PBEsol+D3(BJ) gives SnCuO2 (Pm) a mean Fermi velocity of 4.228 10⁵ m/s.
In experiments on Re (P63/mmc), the volume is 14.71 Å³/atom (diffraction). PET-OMAD-S (machine-learned potential) predicts that hcp rhenium (P63/mmc) has a volume of 15 Å³ per atom.
In experiments on ThFe2 (I4/mmm), the volume is 26.69 Å³/atom (diffraction). DFT (PBEsol) gives ThFe2 (Fd-3m) (no spin) a volume of 15 Å³ per atom.
MACE-MPA-0+D3(BJ) (machine-learned potential) predicts that MgLu2S4 (Fd-3m) (started as Fd-3m) has a formation energy of -2.0 eV per atom.
PET-MAD-S 1.6 (machine-learned potential) predicts that In6P5As (C222) (ε_biax = -2.4% in the (001) plane) has a lowest optical phonon at the zone centre (negative if imaginary) of 59.38 cm⁻¹.
PET-MAD-S 1.6 (machine-learned potential) gives InGaSnO5 (P2/m) (-1.5% biaxial strain in the (001) plane) an energy relative to the unstrained cell of 4.891 meV/atom and a mean in-plane stress, positive in tension of -4.051 GPa.
PBE+U gives SrSb2Cr2O8 (R-3) a formation energy of -2.1 eV per atom.
As measured, unstrained LiNbO3 (R3c) has a static permittivity of 28 (single crystal, along polar axis). r2SCAN meta-GGA gives ferroelectric lithium niobate (uniaxial [1-100] strain of -3%) a static dielectric constant of 32.
GW (G0W0 from PBE) predicts that ordered BeSe0.25Te0.75 (P-4m2) has a calculated band gap of 2.8 eV.
PET-OMAD-S (machine-learned potential) predicts that PdCd7 (Pmm2) has a lowest optical phonon at the zone centre (negative if imaginary) of 34.73 cm⁻¹.
GW (G0W0 from PBE) gives lithium thiophosphate (I-42m) (at 5 GPa) a calculated smallest direct gap of 4.431 eV.
DFT (PBE) predicts that ordered AlAs0.5Sb0.5 (R3m) (+1.5% (0001) biaxial strain, out-of-plane dimension fixed) has a mean distance to the nearest neighbour of 2.563 Å, a shortest distance from Sb to its first shell of neighbours of 2.663 Å and a longest distance from Sb to its first shell of neighbours of 2.705 Å.
DFT (PBE) predicts that half-Heusler ScNiSb (remark: without LO-TO splitting) has a highest zone-center phonon of 235 cm⁻¹.
DFT-LDA predicts that InAl4GaN6 (P3m1) (ε_biax = +2% in the (10-10) plane) has a volume of 11 Å³ per atom.
LAK gives germanium carbide (P63/mmc) a density of states within about 0.2 eV of the Fermi level of 0.210 states/eV per atom and a mean Fermi velocity of 6.827 10⁵ m/s.
DFT (PBEsol) predicts that BaAl2B2O7 (R32) (ε_biax = -3% in the (0001) plane) has a volume of 14 Å³ per atom.
DFT (PBEsol) gives ordered Cd0.5Zn0.5Se0.5Te0.5 (R3m) a calculated band gap of 0.0 eV.
PET-OMat-S (machine-learned potential) gives Mg2ZnO3 (P3m1) (+0.8% biaxial strain in the (0001) plane) a volume of 12 Å³ per atom.
When SiO2 (P6222) at ambient pressure is measured, the volume is 13.23 Å³/atom (diffraction). SevenNet-0 (machine-learned potential) gives silica (P6222) (at 4 GPa) a volume of 14 Å³ per atom.
revPBE gives ordered In0.5Al0.5Sb0.5As0.5 (R3m) a calculated band gap of 0.0 eV.
PET-OMAD-S (machine-learned potential) predicts that Sc2GaN3 (P-3m1) has a formation energy of -1.4 eV per atom.
DFT (PBE) gives WIrO4 (Pmmm) (uniaxial [100] strain of -0.5%) a volume of 11 Å³ per atom.
DFT (PBE) predicts that NbMn (R-3m) has a calculated band gap of 0.0 eV.
HSE06@PBE gives gamma-Ge3N4 (Fd-3m) a calculated band gap of 3.1 eV.